DFT results

Q: What does DFT-r2SCAN give for orthorhombic AuCu3Sn4 intermetallic (space group Pmma) (+2% biaxial (001) strain at constant perpendicular cell length)?
A: The calculated band-gap energy is 0.00 eV.

Task: estimate the DFT-r2SCAN result for In4N3Cl3 (space group Cm).
Answer: calculated band-gap energy 0.34 eV

Q: What does HSE06@PBE give for 2H-SiC (space group P63mc) (-1% biaxial strain in the (11-20) plane)?
A: The calculated band-gap energy is 3.19 eV.
In experiments on unstrained SiC (2H, P63mc), the band gap is 3.3 eV (298 K, indirect, approximate).

Task: estimate the HSE06@PBE result for Lu2Si2O7 (space group Fd-3m) (-1% uniaxial strain along [110]).
Answer: calculated band-gap energy 7.18 eV
In the lab, unstrained Lu2Si2O7 (C2/m) shows an optical gap of 7.15 eV (10 K, exciton peak in synchrotron VUV luminescence excitation).

Task: estimate the DFT-PBEsol result for monoclinic Al2Ga2SiO8 (space group C2/m).
Answer: calculated band-gap energy 3.13 eV

Task: estimate the r²SCANh result for MgGeTi2O6 (space group R3).
Answer: calculated band-gap energy 2.60 eV

Q: What does revPBE+D3(BJ) give for trigonal ordered LiCl0.5Br0.5 (space group P3m1) (+1% isotropic strain within the (0001) plane)?
A: The calculated band-gap energy is 5.59 eV.

Q: What does DFT-PBEsol give for LuTiAl2O6 (space group P4/mmm) (on the lattice of LuYAl2O6)?
A: The calculated band-gap energy is 0.00 eV.

Task: estimate the HSE06@PBE result for tetragonal barium strontium zirconium oxide (BaSrZr2O6) (space group P4/mmm).
Answer: calculated band-gap energy 5.06 eV

Q: What does GW (G0W0@PBE) give for zinc-blende GaAs (space group F-43m)?
A: The calculated band-gap energy is 0.93 eV.
In the lab, it shows a band gap of 1.42 eV (300 K).

Q: What does HSE03 give for a two-dimensional structure of bismuth(III) telluride (Bi2Te3) (under an in-plane biaxial strain of +2%)?
A: The calculated band-gap energy is 1.12 eV.

Task: estimate the HSE06@PBE result for hexagonal ordered ZnS0.5Se0.5 (space group P6_3mc).
Answer: calculated band-gap energy 2.40 eV